DFT results

When Tl3BS3 (P21/m) is calculated with r2SCAN+rVV10, the formation energy is -0.51 eV/atom.

When magnesium sulphide (F-43m) is calculated with r2SCAN+rVV10, the formation energy is -1.64 eV/atom. When MgS (Fm-3m) is measured, the formation enthalpy is -346 kJ/mol (298.15 K).

When K₂Dy₄Cu₄S₉ (C2/m) is calculated with GGA-PBE, the formation energy is -1.44 eV/atom.

We ran r²SCAN on As₄O₄Cl₁₂ (P-1) and found that its formation energy is -0.77 eV/atom.

We ran r²SCAN on NbMnGa (P-62m) and found that its formation energy is -0.32 eV/atom.

We ran GGA-PBE on LuFeH₃ (Cmcm) and found that its formation energy is -0.38 eV/atom.

When B2 YRh is calculated with GGA-PBE, the formation energy is -0.83 eV/atom. In experiments on it, the formation enthalpy is -152 kJ/mol.

We ran r²SCAN on Ti₃Mn₂Sb₃O (P6₃/mcm) and found that its formation energy is -0.78 eV/atom.

We ran r2SCANh on LiBeBO₃ (P1) and found that its formation energy is -2.66 eV/atom.

We ran GGA-PBE on CsCrTiCl₆ (Imma) and found that its formation energy is -1.51 eV/atom.

When Li₄BiS₂Br₃ (P3m1) is calculated with r2SCAN+D4, the formation energy is -1.38 eV/atom.

When Cr2O5 (P1) is calculated with r2SCAN+U, the formation energy is -1.61 eV/atom.